| formula | space group | case | functional | result | experimental value |
|---|---|---|---|---|---|
| CrPdSr$_3$O$_6$ | No. 15 | - | DFT (r2SCAN) | magnetization M 0.00 Bohr magnetons per atom | - |
| Hg$_3$Cd$_3$S$_5$Se | No. 156 | biaxially strained by -3% in the (0001) plane | Stillinger-Weber (force field) | total energy per atom referenced to zero strain 18.07 meV atom⁻¹; mean in-plane stress σ$_∥$ (positive = tensile) -3.904 GPa | - |
| MnCr$_2$Sb$_3$ | No. 164 | biaxially strained by -0.5% in the (0001) plane | SevenNet-l3i5 (machine-learned potential) | volume per atom 20.2 A^3/atom | - |
| Al4PAs2Sb | Pmm2 | +2.4% uniaxial strain along [100], other dimensions held | HSE06@PBE | computed min. direct gap 1.509 eV | - |
| ordered KCl$_{0.5}$Br$_{0.5}$ | No. 123 | 3 GPa | B3LYP | computed min. direct gap 6.592 eV | - |
| ordered W$_{0.5}$Mo$_{0.5}$SSe | No. 187 | - | r2SCAN+rVV10 | average electron effective mass 0.59 m₀ | - |
| AgInSe2 | P4/nmm | +1.5% biaxial strain in the (001) plane | DFT (PBEsol) | lattice parameter along the a axis 3.972 Å; unit-cell edge length c 11.21 Å; calculated density 7.145 g cm⁻³; average nearest-neighbor distance ⟨d$_{NN}$⟩ 2.742 Å; shortest In–X distance (X in the first shell) 2.671 Å; distance from indium to the furthest atom in its first coordination sphere 2.843 Å | unstrained AgInSe2 (chalcopyrite, I-42d): density = 5.81 g/cm³ (X-ray) |
| ε-SnCu$_3$ | No. 59 | - | DFT (PBE) | volume per atom 14.9 A^3/atom | volume = 14.05 Å³/atom (diffraction) |